rhombohedral In<sub>2</sub>GaAlO<sub>6</sub> in R3 (-1.2% (0001) biaxial strain) was studied in SevenNet-l3i5 (machine-learned potential), where its cell volume per atom equals 11.1 Å³/atom.
Within PBE+D3, hexagonal In<sub>3</sub>Sr in P6<sub>3</sub>/mmc is found to have a cell volume per atom of 28.7 Å³/atom.
LaNi2Zn in P63/mmc (-1.2% biaxial strain in the (0001) plane) was studied in PBEsol, where its cell volume per atom equals 15.5 Å³/atom.
Within MEAM (force field), orthorhombic Mn<sub>2</sub>FeNi<sub>9</sub> in Cmmm (-2% (001) biaxial strain) is found to have a cell volume per atom of 11.1 Å³/atom.
monoclinic Hf<sub>3</sub>NbN<sub>4</sub> in C2/m (+2.4% (010) biaxial strain) was studied in PET-OMat-S (machine-learned potential), where its cell volume per atom equals 11.9 Å³/atom.
Within PBEsol, SiGeO4 in Pnc2 is found to have a cell volume per atom of 8.4 Å³/atom.
Within PET-OMAD-S (machine-learned potential), rhombohedral ordered Hf<sub>0.5</sub>Zr<sub>0.5</sub>N in R-3m is found to have a cell volume per atom of 11.6 Å³/atom.
spinel CdRh<sub>2</sub>O<sub>4</sub> was studied in MACE-MPA-0 (machine-learned potential), where its cell volume per atom equals 12.6 Å³/atom.
SnSi5C6 in P3m1 (-3.6% biaxial strain in the (10-10) plane) was studied in GFN1-xTB (tight binding), where its cell volume per atom equals 11.0 Å³/atom.
When LiAlO2 (P41212) is measured, the volume is 10.43 Å³/atom (345 K, diffraction). Within PBE, trigonal LiAlO<sub>2</sub> in P3m1 is found to have a cell volume per atom of 10.3 Å³/atom.
AsBrMn$_2$ in R3m was studied in rev-vdW-DF2, where its cell volume per atom equals 21.3 Å³/atom.
Experimentally, NiGa (Pm-3m) has a volume of 12.09 Å³/atom (diffraction). Within PBEsol, β-NiGa is found to have a cell volume per atom of 11.9 Å³/atom.